DFT results

## Cu1 Hg1 Se2 in P3m1, trigonal
HSE06 hybrid DFT results
average DOS within approximately ±0.2 eV of the Fermi level: 0.473 states/eV per atom

## Co2 Ge1 Ni1 Si1 in P-6m2, hexagonal, under an applied pressure of 12 GPa
DFT (PBEsol) results
average DOS within approximately ±0.2 eV of the Fermi level: 0.833 states/eV per atom
Drude ħω_p (rms average over x, y and z): 4.260 eV
ab-plane unscreened plasma frequency: 4.662 eV
c-axis Drude plasma frequency: 3.311 eV
bulk resistivity × MFP, directional mean: 10.61 10⁻¹⁶ Ω m²
ρλ figure of merit for basal-plane transport: 9.265 10⁻¹⁶ Ω m²

## Si4 Sr1 Y3 in Cm, monoclinic
r2SCAN meta-GGA results
ΔEf: -0.75 eV atom⁻¹

## Mo1 Si1 V2 in P4₂/mmc, tetragonal
LDA+SOC results
average DOS within approximately ±0.2 eV of the Fermi level: 0.721 states/eV per atom

## chalcopyrite magnesium silicon nitride
evGW0@r2SCAN results
calculated minimum direct energy gap: 5.270 eV
expt.: MgSiN2 (Pna21): smallest direct gap = 6.35 eV (film, optical transmittance)

## Al2LaZn3 in P6/mmm
PET-OMat-S (machine-learned potential) results
remark: without LO-TO splitting
highest optical phonon frequency at Γ: 302 cm^-1

## F6 Sc1 Tl1 in R-3, rhombohedral
r2SCAN meta-GGA results
remark: doubtful: two programs disagree under PBEsol
a: 5.368 Å
unit-cell parameter c: 14.72 Å

## As2 In6 N3 P1 in P31m, trigonal
PET-OMAD-S (machine-learned potential) results
remark: without LO-TO splitting
highest optical phonon frequency at Γ: 481 cm^-1

## Ba2PbF6 in Immm, +1.6% biaxial strain in the (010) plane
r2SCAN meta-GGA results
calculated band-gap energy: 5.29 eV

## Co1 Fe2 Ge1 in P4/mmm, tetragonal
DFT-LDA results
average DOS within approximately ±0.4 eV of the Fermi level: 0.929 states/eV per atom
spin polarization ratio near the Fermi energy: -54.90 %
largest on-site spin moment: 2.371 Bohr magnetons

## LaCuO2 in Pmma
r2SCAN meta-GGA results
harmonic mean of the directional hole effective masses: 1.099 m₀

## Ag2 Ge1 Mn1 S4 in I-4, tetragonal
HSE06 hybrid DFT results
ΔEf: -0.56 eV atom⁻¹

## Cu3 Hf1 S1 Se3 in R3m, rhombohedral
PET-MAD-S 1.6 (machine-learned potential) results
G_Hill: 17.30 GPa
E_VRH: 43.89 GPa
Γ-point frequency of the computational cell's topmost phonon branch: 368.1 cm^-1
mixing energy relative to HfCu₃S₄ and HfCu₃Se₄ in the P-43m structure: -5.924 meV/atom
Poisson's ratio (Voigt–Reuss–Hill average): 0.268
vL (polycrystal): 3.047 km/s

## ZnO2 in Pa-3
LDA+U results
average volume per atom: 8.4 Å³ per atom

## RbNaO in R-3m
HSE06 hybrid DFT results
average volume per atom: 23.2 Å³ per atom

## Al2 Cu1 Zr1 in P4/mmm, tetragonal
r2SCAN meta-GGA results
ΔEf: -0.45 eV atom⁻¹

## PdPtIn2 in Fm-3m
MACE-MPA-0 (machine-learned potential) results
average volume per atom: 18.0 Å³ per atom

## Cs2MgI3Cl in Immm
DFT-LDA results
remark: doubtful: it includes the strain energy of another functional's geometry
ΔEf: -1.78 eV atom⁻¹

## Al1 Cu1 Pt2 in P4/mmm, tetragonal
PET-OMAD-S (machine-learned potential) results
elastic stiffness constant C44: 96.05 GPa
Poisson's ratio (Voigt–Reuss–Hill average): 0.313
vL (polycrystal): 4.610 km/s
transverse sound velocity vt of the polycrystalline aggregate: 2.405 km/s
Debye temperature (elastic): 335.6 K

## CdMgSTe in Pmm2, -1.5% biaxial strain in the (100) plane
TM results
calculated minimum direct energy gap: 1.119 eV

## Al1 Mg2 Nb1 O6 in Fm-3m, cubic
HSE06 hybrid DFT results
calculated minimum direct energy gap: 3.194 eV

## Mo4 S3 Se1 Te4 in P3m1, trigonal, ε_biax = -0.8% in the (0001) plane
rVV10 results
average volume per atom: 22.3 Å³ per atom

## Bi2 S2 Sb2 Se3 Te1 in Cm, monoclinic
HSEsol results
remark: doubtful: it includes the strain energy of another functional's geometry
mixing energy relative to BiSbSTe₂ and BiSbSSe₂ in the Cm structure: -7.243 meV/atom

## B5N4P in I-4m2
SevenNet-l3i5 (machine-learned potential) results
remark: doubtful: it relaxed to a cell whose proportions differ from the given one's by over 8%
average volume per atom: 6.8 Å³ per atom